Computed values

InGaAl₂O₆ in R3 by DFT-PBE -> theoretical direct band gap 3.147 eV
SrTiN2 in P4/nmm, at 20 GPa by TPSS -> theoretical direct band gap 0.653 eV [expt.: SrTiN2 (P4/nmm) at ambient pressure: band gap 1.63 eV (polycrystal, optical absorption edge)]